Compound; Space group; Case; Functional; Remark; Result; expt.
Pt; -; (0 0 1) face, film 9.9 angstroms in thickness; DFT (PBE); -; vacuum work function 5.66 eV; Pt (Fm-3m): work function 5.4 eV (approximate)
tetragonal PbBi; No. 123; -; DFT (PBE); -; "cell parameter a 3.537 Å; lattice constant c 5.148 Å; crystal density 10.73 g/cm^3; avg. NN distance rNN 3.537 Å; shortest interatomic distance 3.537 Å"; -
PbSiAs2; R3m; sheet, 1 layer; DFT (PBE); doubtful: it includes the strain energy of another functional's geometry; formation energy 0.10 eV/atom; -
LaB6; Pm-3m; N substituting for B, 1 in 24; PBE+D4; -; DOS within ~0.4 eV of EF 0.166 states/eV per atom; -
monoclinic InTeI; No. 14; freestanding sheet, 1-layer; r2SCAN+D4; -; VBM depth below vacuum 6.40 eV; -
rhombohedral In₂GaAlAs₄; No. 160; Pb(Ga), 1 of 4 replaced; DFT (PBE); doubtful: it includes the strain energy of another functional's geometry; substitution energy E_sub 1.22 eV; -
cubic CoCuAl; No. 216; (1 1 0) face, film 5.8 angstroms in thickness; MACE-MPA-0 (machine-learned potential); -; surface energy 1.22 J m⁻²; -
diamond-cubic Ge; Fd-3m; (111) surface, 10.0 Å film, hydrogen-capped; DFT (PBE); -; VBM depth below vacuum 4.54 eV; -
PtPdGeSi; Pmc21; (010) surface, 6.1 Å film; MS2; -; computed band gap Eg 0.00 eV; -
orthorhombic Ta₂GaAl; No. 47; (1 1 0) face, film 11.6 angstroms in thickness; DFT (PBE); doubtful: it includes the strain energy of another functional's geometry; surface energy 1.60 J m⁻²; -
rutile GeO₂; -; (0 0 1) face, film 5.8 angstroms in thickness; MS2; -; EA 5.74 eV; -
chalcopyrite CuGaSe2; I-42d; -; CHGNet 0.3.0 (machine-learned potential); -; volume 22.6 A^3/atom; volume 21.76 Å³/atom (293 K, diffraction)
hexagonal ZrTiN₂; No. 187; -; DFT (r2SCAN); -; DOS within ~0.4 eV of EF 0.299 states/eV per atom; -
CoNi3B2; Fmm2; -; PET-OMat-S (machine-learned potential); -; lowest ω_opt(Γ) (< 0 if imaginary) 131.9 1/cm; -
orthorhombic TiNbSi₄; No. 22; Mn(Ti), 1 of 6 replaced; DFT (PBEsol); -; substitution energy E_sub 1.77 eV; -
high-temperature tetragonal NbPO₅; -; (1 0 0) face, film 16.1 angstroms in thickness; PBE0@PBE; -; VBM depth below vacuum 9.33 eV; -
tetragonal WPt; No. 123; (1 0 1) face, film 11.4 angstroms in thickness; DFT (r2SCAN); -; DOS within ~0.2 eV of EF 0.907 states/eV per atom; -
monoclinic Ga₂Al₂SiO₈; No. 8; N(O) (next to 2 Al and 1 Si), 6.25% N-doped; DFT (PBEsol); -; "net spin magnetic moment per cell 1 μ_B; maximum local spin moment 0.525 μ_B"; -
Ti4Co7Ge6; Im-3m; -; DFT (PBEsol); -; DOS within ~0.4 eV of EF 0.664 states/eV per atom; -
YSi2; P6/mmm; neutral Y vacancy, 24-atom cell; DFT (PBEsol); -; "mean radial shift ⟨Δr⟩ of the defect's first neighbours (negative if inward) -0.039 Å; greatest distance moved by any host atom 0.052 Å"; -
WMoB4; P-6m2; V substituting for W, 25% V; RPBE; -; DOS within ~0.4 eV of EF 0.310 states/eV per atom; -
Ge7C; P3m1; Ga substituting for Ge (site 5 of 7), 3.57% Ga; GFN1-xTB (tight binding); -; DOS within ~0.4 eV of EF 0.238 states/eV per atom; -
rock-salt PbTe; No. 225; (1 1 0) face, film 18.6 angstroms in thickness; DFT (r2SCAN); doubtful: it includes the strain energy of another functional's geometry; surface energy 0.33 J m⁻²; -
monoclinic V₂MoO₈; No. 8; freestanding sheet, number of layers: 2; DFT (LDA); doubtful; VBM depth below vacuum 8.52 eV; -